optB88-vdW predicts that alpha-SnO (P4/nmm) (-1% uniaxial strain along [110]) has a volume of 19.1 Å3/atom. Experiment gives unstrained SnO (P4/nmm) a volume of 18.13 Å³/atom (296 K, diffraction).
PBEsol predicts that SnAgSb (P4/nmm, #129) has a DOS near E_F (about ±0.2 eV) of 0.341 states/eV per atom, an elastic constant C11 of 75.94 GPa, an elastic constant C12 of 46.11 GPa, an elastic constant C13 of 46.43 GPa, an elastic constant C33 of 79.83 GPa and an elastic constant C44 of -2.47 GPa.
HISS gives AlGaAsSb (Cc, #9) a calculated band-gap energy of 1.96 eV.
r2SCAN+rVV10 gives AgPN2 (I-42d, #122) a conduction-band effective mass of 0.47 m_e.
MACE-MPA-0 (machine-learned potential) gives SrAlB2O6 (R-3, #148) a compression modulus of 97 GPa.
PET-OMat-S (machine-learned potential) predicts that Nb2NiAl3 (R-3m, #166) has a volume of 15.0 Å3/atom.
HSE06+D3(BJ) gives AuSCl (P-1) a calculated band-gap energy of 1.11 eV.
vdW-DF-C09 predicts that PtSBr2 (P21/m, #11) (+2% (100) biaxial strain) has a ΔE vs. the undeformed cell of 3.250 meV/atom and an avg. in-plane stress (+ = tension) of 1.084 GPa.
PBEsol+D3(BJ) gives Ag2InGaTe4 (I-4, #82) (P = 8 GPa) a volume of 26.9 Å3/atom.
optB88-vdW gives In5AlP6 (Pmm2, #25) (fixed In5AlAs6 cell) a calculated band-gap energy of 0.32 eV.
PET-OMat-S+D3(BJ) (machine-learned potential) predicts that ScSnTe3 (P-31m) has a volume of 32.0 Å3/atom.
HSE06 gives InSnP (F-43m) (remark: doubtful) a lowest zone-center optical phonon frequency (negative if imaginary) of -77.32 1/cm.
r2SCAN predicts that ScZrAl (I4mm, #107) has a compression modulus of 88 GPa.
DD-r2SCANH predicts that CaCd3O4 (Cmmm, #65) has a calculated band-gap energy of 2.25 eV.
PBEsol predicts that TaPtNi2 (I4/mmm, #139) has a compression modulus of 259 GPa.
HSE06 predicts that Ir4Mg4AlB (C2/m, #12) has an E_form of -0.57 eV atom⁻¹.